With r2SCAN+rVV10, we obtain for Cs2Co2O5 in R-3m a computed minimum direct band gap of 1.21 eV.

Calculations on LiMgAlF6 in P321 with HSE yield a computed minimum direct band gap of 10.38 eV.

Calculations on triclinic Cs2HgSn in P1, #1 with HSE yield a computed minimum direct band gap of 0.78 eV.

Calculations on triclinic ClI2O3S in P-1, #2 with HSE06+D3 yield a computed minimum direct band gap of 0.94 eV, a D_calc of 3.84 g cm⁻³ and an energy above the lowest-energy combination of other phases of 60 meV/atom.

Calculations on orthorhombic MnO3Tc in Pnma, #62 with HSE yield a computed minimum direct band gap of 2.08 eV and a D_calc of 6.27 g cm⁻³.

With HSE, we obtain for AgIn5Se8 in P-42m a computed minimum direct band gap of 1.25 eV. Experiment gives it a band gap of 1.1 eV (polycrystal, UV-vis absorption edge).

With r²SCAN, we obtain for tetragonal Ga2GeMgN4 in I-42m, #121 a computed minimum direct band gap of 2.62 eV.

Calculations on monoclinic B2F7Na in Pc, #7 with HSE yield a computed minimum direct band gap of 10.50 eV.

With HSE, we obtain for PbFCl-type CaClH in P4/nmm, #129 a computed minimum direct band gap of 4.97 eV.

Calculations on rhombohedral CsInS2 in R-3m, #166 with HSE yield a computed minimum direct band gap of 3.12 eV.

With HSE, we obtain for monoclinic F7HfPb in Pm, #6 a computed minimum direct band gap of 2.46 eV.

With r2SCAN+U, we obtain for cubic CaCr2O4 in Fd-3m, #227 a computed minimum direct band gap of 3.01 eV.

Calculations on monoclinic InKSc2Se4 in C2/m, #12 with HSE yield a computed minimum direct band gap of 1.60 eV.

With HSE, we obtain for tetragonal Hf4O9Sr in I-4, #82 a computed minimum direct band gap of 5.81 eV.

With HSE, we obtain for tetragonal KLaO6Ti2 in I-42m, #121 a computed minimum direct band gap of 3.43 eV.

Calculations on rhombohedral O8Se2SrTl2 in R-3m, #166 with r²SCAN yield a computed minimum direct band gap of 4.53 eV.